Calculated properties

## NbMnB in Fmmm
PET-OMat-S (machine-learned potential) results
ΔHf: -0.18 eV per atom

## MgZn₄CdO₆ in P3m1
PBEsol+D3(BJ) results
remark: doubtful: it includes the strain energy of another functional's geometry
ΔHf: -1.58 eV per atom

## Ag₂PdSn in Pmm2
MACE-MPA-0 (machine-learned potential) results
ΔHf: -0.18 eV per atom

## NaYSi₂O₆ in P4/mmm
SevenNet-l3i5 (machine-learned potential) results
ΔHf: -2.67 eV per atom

## P₄Te₃ in R3̄m
DFT (LDA) results
ΔHf: 0.19 eV per atom

## L12 AuCu3 in Pm-3m
rSCAN results
ΔHf: -0.05 eV per atom
experimental value: formation enthalpy -28.45 kJ/mol (quoted from Orr)

## In4P3Sb in Amm2
DFT (LDA) results
ΔHf: -0.15 eV per atom

## ordered Sn₀.₂₅Si₀.₇₅ in R3m
DFT (r2SCAN) results
remark: doubtful: it includes the strain energy of another functional's geometry
ΔHf: 0.14 eV per atom

## Sr2NiReO6 in Fm-3m
DFT (PBE) results
remark: doubtful
ΔHf: -1.95 eV per atom

## Cu2ZnSiS4 in Pmn21
WC results
remark: doubtful: it includes the strain energy of another functional's geometry
ΔHf: -0.59 eV per atom

## Al4NAs3 in Cmmm
DFT (PBE) results
ΔHf: -0.14 eV per atom

## HfCoNiSi₂ in C2
SevenNet-0 (machine-learned potential) results
ΔHf: -0.79 eV per atom